Formula & Space group & Case & Method & Remark & Result & experimental value \\
\hline
monoclinic GaIn3Sb4 & Cm, monoclinic & -1.5% biaxial strain in the (001) plane & DFT-PBE & - & volume 34.3 Å³ per atom & - \\
orthorhombic Al4GaSb5 & Imm2, orthorhombic & +0.75% biaxial strain in the (100) plane & DFT-r2SCAN & - & calculated band gap Eg 1.24 eV & Al0.8Ga0.2Sb (alloy, F-43m): band gap 1.49 eV (300 K, cast ingot, p-type 8.6e17 to 2.8e18 cm-3, optical) \\
cubic ZrTe2 (zirconium(IV) telluride) & Pa-3, cubic & - & SevenNet-0 (machine-learned potential) & doubtful: it includes the strain energy of another functional's geometry & formation enthalpy -0.69 eV atom⁻¹ & ZrTe2 (P-3m1): formation enthalpy -294.1 kJ/mol, or -1.016 eV/atom (powder, 298.15 K, fluorine combustion calorimetry) \\
rhombohedral AsIMg2 & R3m, rhombohedral & at 2 GPa & GW (G₀W₀@PBE) & - & calculated Eg (direct) 1.753 eV & - \\
Ti3VC2N2 & R3m & - & PET-OMAD-S (machine-learned potential) & - & G_VRH 164.1 GPa; Hill-averaged Young's modulus 407.1 GPa; single-crystal elastic constant C11 474.7 GPa; single-crystal elastic constant C12 144.3 GPa; single-crystal elastic constant C13 170.8 GPa; single-crystal elastic constant C33 434.4 GPa & - \\
tetragonal AgAl2Co & P4/mmm, tetragonal & - & DFT-PBE & doubtful: it includes the strain energy of another functional's geometry & formation enthalpy -0.31 eV atom⁻¹ & - \\
trigonal CIn2S & P3m1, trigonal & - & DFT (LDA) & doubtful & G_VRH 33.01 GPa; Hill-averaged Young's modulus 87.16 GPa; single-crystal elastic constant C11 145.0 GPa; single-crystal elastic constant C12 66.71 GPa; single-crystal elastic constant C13 37.29 GPa; single-crystal elastic constant C33 154.6 GPa & - \\
Mo3ReS8 & Imm2 & -1% biaxial strain in the (010) plane & vdW-DF & - & volume 19.6 Å³ per atom & - \\
trigonal Ge4SiSn3 & P3m1, trigonal & - & DFT-PBE & - & a-axis length 4.255 Å; cell length c 14.20 Å; mass density 5.033 g/cm^3; average nearest-neighbour interatomic distance 2.583 Å; distance from tin to the closest atom in its first coordination shell 2.640 Å; longest Sn bond length in the first coordination shell 2.772 Å & - \\
rhombohedral AlAs5Ga4 & R3m, rhombohedral & - & GFN1-xTB (tight binding) & - & frequency of the lowest Γ-point optical mode (negative values denote imaginary frequencies) 35.73 cm-1 & - \\
orthorhombic O4SnTi & Pnc2, orthorhombic & -0.8% uniaxial strain along [010] & rigid-ion Morse (force field) & - & strain-induced change in total energy 0.508 meV atom⁻¹; uniaxial stress (+ tensile, − compressive) -1.819 GPa & - \\
orthorhombic PdPtSn8 & C222, orthorhombic & +1% uniaxial strain along [100] & DFT-PBEsol & - & D(E) averaged from about 0.2 eV below to about 0.2 eV above EF 0.346 states/eV per atom; strain-induced change in total energy 0.515 meV atom⁻¹; uniaxial stress (+ tensile, − compressive) 0.893 GPa & - \\
cubic AgCr4Mn3O12 & Im-3, cubic & - & DFT-r2SCAN & - & calculated Eg sampled on the k-grid (possibly larger than the full-zone gap, set to 0 when less than 0.1 eV) 0.00 eV & - \\
NaCl-type mercury(II) sulfide & - & - & MACE-MPA-0 (machine-learned potential) & - & K0 69 GPa & HgS (cinnabar, P3121): bulk modulus 19.4 GPa (powder, compressibility data) \\
gray tin (elemental tin) & - & - & DFT-PBE & - & HV (empirical estimate) 3.095 GPa; longitudinal wave speed cL in a polycrystal 3.433 km/s; speed of sound (shear waves, polycrystal) 1.957 km/s; θD^el 194.6 K & Debye temperature 210 K (gray); Sn (I41/amd): Vickers hardness 0.0647 GPa (polycrystal, load 0.49 N, 298 K, Vickers microhardness), transverse speed of sound 1.67 km/s (298 K); Sn (phase not stated): longitudinal speed of sound 3.32 km/s (bulk (plate) velocity) \\
Ni & Fm-3m & - & DFT (LDA) & - & single-crystal elastic constant C12 216.8 GPa; single-crystal elastic constant C44 166.2 GPa; largest single-site spin moment (m_max) 0.565 Bohr magnetons; Hill-averaged Poisson ratio 0.305; longitudinal wave speed cL in a polycrystal 6.582 km/s; speed of sound (shear waves, polycrystal) 3.488 km/s & C12 154.9 GPa (fcc, 298 K), C44 125 GPa (cubic, single crystal, 298 K), ordered moment 0.62 μB (for Ni, neutron scattering), Poisson's ratio 0.31 (293 K), longitudinal speed of sound 5630 m/s (from measured elastic properties), transverse speed of sound 2.96 km/s (polycrystal, 293 K) \\
monoclinic GeO6Si2 & C2, monoclinic & +2.4% uniaxial strain along [001], other dimensions held & HSE06@PBE & - & calculated Eg (direct) 6.810 eV & - \\
orthorhombic Au3Pd3Sn2 & Pmm2, orthorhombic & -2.4% biaxial strain in the (001) plane & DFT-PBEsol & - & volume 16.9 Å³ per atom & - \\
trigonal Al5As2GaN4 & P31m, trigonal & - & BLYP & - & formation enthalpy -0.91 eV atom⁻¹ & - \\
WMoO6 & P21/m & P21/m order with 33% unlike pairs & revTPSS & doubtful: it includes the strain energy of another functional's geometry & formation enthalpy -1.85 eV atom⁻¹ & - \\
rhombohedral Ca2N (calcium subnitride) & R-3m, rhombohedral & - & DFT-PBE & - & a-axis length 3.609 Å; cell length c 19.26 Å; mass density 2.159 g/cm^3; average nearest-neighbour interatomic distance 2.432 Å; distance from calcium to the closest atom in its first coordination shell 2.432 Å; longest Ca bond length in the first coordination shell 2.432 Å & a = 3.627, c = 18.972 Å (298 K, diffraction) \\
tetragonal S4TeZn5 & I-4m2, tetragonal & +1% biaxial strain in the (001) plane & PET-OMAD-S (machine-learned potential) & - & volume 21.0 Å³ per atom & - \\
ZrRuN2 & P-6m2 & - & DFT-PBEsol & doubtful & average Fermi velocity 2.643 10⁵ m/s & - \\
tetragonal AlRe2 & I4/mmm, tetragonal & - & PET-OMAD-S (machine-learned potential) & - & frequency of the lowest Γ-point optical mode (negative values denote imaginary frequencies) 196.6 cm-1 & - \\
M-type lutetium orthotantalate & - & - & RPBE & - & calculated Eg (direct) 4.262 eV & - \\
rhombohedral Co3Li4O8Ta & R-3m, rhombohedral & -1.5% uniaxial strain along [0001] & RPBE & - & largest single-site spin moment (m_max) 2.678 Bohr magnetons & - \\
monoclinic AlAs6B5 & Pm, monoclinic & +3% biaxial strain in the (100) plane, other dimensions held & GFN1-xTB (tight binding) & - & strain-induced change in total energy 24.79 meV atom⁻¹; direction-averaged in-plane stress σip (positive for tension) 8.537 GPa & - \\
rhombohedral SnC (tin monocarbide) & R3m, rhombohedral & - & DFT-PBEsol & - & mass density 6.812 g/cm^3; average nearest-neighbour interatomic distance 2.179 Å; a-axis length 3.558 Å; cell length c 61.05 Å; mean distance between the tin site and the 4 closest atoms 2.179 Å & - \\
trigonal Ag2CuGe & P3m1, trigonal & at 5 GPa & DFT-r2SCAN & - & D(E) averaged from about 0.2 eV below to about 0.2 eV above EF 0.299 states/eV per atom & - \\
monoclinic LaO8ScTa2 & P2, monoclinic & on the lattice of YScTa2O8 & DFT-PBEsol & doubtful & orientationally averaged effective hole mass (harmonic average) 1.681 mₑ & - \\
cubic O6PbSr2Zr & Fm-3m, cubic & - & DFT-PBE & - & effective mass of electrons 0.37 mₑ & - \\
monoclinic GeO8Si3 & C2, monoclinic & - & DFT-PBE & - & formation enthalpy -2.50 eV atom⁻¹ & - \\